When zinc incorporated on the cadmium sublattice (site 4 of 5) in MgCd5Te6 (P3m1, no. 156) (1 in 15) is calculated with r²SCAN, the lattice constant a is 4.604 Å, the lattice constant c is 22.64 Å, the mean distance from the doped site to its 4 nearest neighbours is 2.677 Å and the change in volume per atom is -1.159 %.
When ordered Cd0.75Hg0.25Se0.125S0.125Te0.75 (R3m, no. 160) is calculated with Stillinger-Weber (force field), the shear modulus (Hill average) is 20.70 GPa, the Young's modulus (Hill average) is 53.97 GPa, the elastic constant C11 is 75.40 GPa, the elastic constant C12 is 31.57 GPa, the elastic constant C13 is 29.75 GPa and the elastic constant C33 is 78.98 GPa.
We ran PBEsol on In2Te5 (I4/m) and found that its lattice constant a is 7.985 Å, its lattice constant c is 7.292 Å, its density is 6.197 g/cm³, its mean distance to the nearest neighbour is 2.856 Å and its shortest distance between two atoms is 2.829 Å.
When the (0001) face of MoPb2 (P6222, no. 180) (7.6 Å film) is calculated with PW91 (remark: doubtful: it includes the strain energy of another functional's geometry), the surface energy is 0.1 J/m2.
We ran PBEsol on arsenic incorporated on the tin sublattice in RuSn2 (I4/mcm, no. 140) (25% As) and found that its lattice constant a is 6.210 Å, its lattice constant c is 5.692 Å, its mean distance from the doped site to its 15 nearest neighbours is 3.152 Å and its change in volume per atom is -4.609 %.
We ran rSCAN on S substituting for N in wurtzite AlN (P63mc) (1 in 18) (remark: doubtful: it includes the strain energy of another functional's geometry) and found that its substitution energy is 5.2 eV.
We ran PBE on a neutral aluminum interstitial in ordered Al0.25Ga0.75Sb (P-43m, no. 215) (32-atom cell, from the pure elements) (remark: doubtful) and found that its formation energy is 2.0 eV.
We ran PBEsol on Ga4Al2P5As (Pmm2, no. 25) and found that its lattice constant a is 3.879 Å, its lattice constant b is 3.880 Å and its lattice constant c is 16.44 Å.
We ran HSE06 on the (11-20) face of ordered Ga0.8Al0.2P (R3m, no. 160) (7.7 Å film) and found that its computed smallest direct gap is 2.380 eV.
When a (001) film of AlAs (about 8 Å thick, with B for the outermost Al) is calculated with PW91, the work function is 5.4 eV.
When the (1 0 0) face of YB4 (yttrium tetraboride) (P4/mbm, no. 127) (14.0 Å film) is calculated with PBE+D2, the work function is 3.8 eV. When YB4 (phase not stated) is measured, the work function is 3.2 eV (1530 to 1890 K, Richardson value, powder cathode on Ta after conditioning, thermionic emission).
When a slab cut parallel to the (110) plane of ordered Mg0.5Zn0.5O (about 8 Å thick ({100} on the underlying cubic axes), with Hg for the outermost Zn) is calculated with PBEsol, the mean distance to the nearest neighbour is 2.088 Å, the height between the outermost atoms is 7.889 Å and the distance from a replaced site to the nearest atom of the rest of the film is 2.174 Å.
When the (1 0 0) face of NiPdGe2 (Pmn21, no. 31) (3.5 Å film) is calculated with optB86b-vdW, the density of states within about 0.2 eV of the Fermi level is 0.648 states/eV per atom.
When a freestanding sheet of NbMoSe4 (Cm, no. 8) (1 layer) is calculated with vdW-DF-cx, the computed band gap is 0.0 eV.
We ran PBEsol on TaV2 Laves phase (Fd-3m, no. 227) and found that its lattice constant a is 7.052 Å. As measured, it has a = 7.16 Å (diffraction).
We ran MACE-MPA-0 (machine-learned potential) on the (11-20) face of ordered Hg0.6Zn0.4Se0.2Te0.8 (R3m, no. 160) (4.4 Å film) and found that its surface energy is 0.1 J/m2.
When Ti6Ni16Ge7 (Fm-3m) is calculated with PBE, the density of states within about 0.4 eV of the Fermi level is 0.714 states/eV per atom.
When a neutral gallium vacancy defect in ZnGaPS (R3m, no. 160) (28-atom cell, from the pure elements) is calculated with r²SCAN, the formation energy is 4.8 eV.
We ran PBE on indium incorporated on the germanium sublattice (site 1 of 2) in HfGe2SiO8 (Pmmm, no. 47) (1 in 6) (remark: doubtful) and found that its substitution energy is 1.7 eV.
We ran PBE on a neutral Ga vacancy (site 1 of 2) in GaSc2N3 (P3m1) (36-atom cell, from the pure elements) and found that its formation energy is 6.2 eV.
When a neutral molybdenum vacancy defect in ordered Mo0.5W0.5O3 (P4mm, no. 99) (32-atom cell) is calculated with PBE, the net spin moment of the cell is 4 μB.
When the (1 1 0) face of chalcopyrite copper indium sulfide (5.9 Å film) is calculated with PBEsol, the computed smallest direct gap is 0.898 eV. In experiments on bulk CuInS2 (tetragonal, I-42d), the band gap is 1.5 eV (direct).
When CaCd3Si (P4/nmm, no. 129) is calculated with PET-MAD-S 1.6 (machine-learned potential), the shear modulus (Hill average) is 18.58 GPa, the Young's modulus (Hill average) is 49.87 GPa, the elastic constant C11 is 75.52 GPa, the elastic constant C12 is 39.69 GPa, the elastic constant C13 is 36.25 GPa and the elastic constant C33 is 101.1 GPa.
When LaMn2Ge2 (I4/mmm, no. 139) is calculated with PBE, the net magnetic moment is 0.8 μB/atom. Experimentally, it has a saturation moment per atom of 0.62 μB (single crystal, 0 K, magnetization).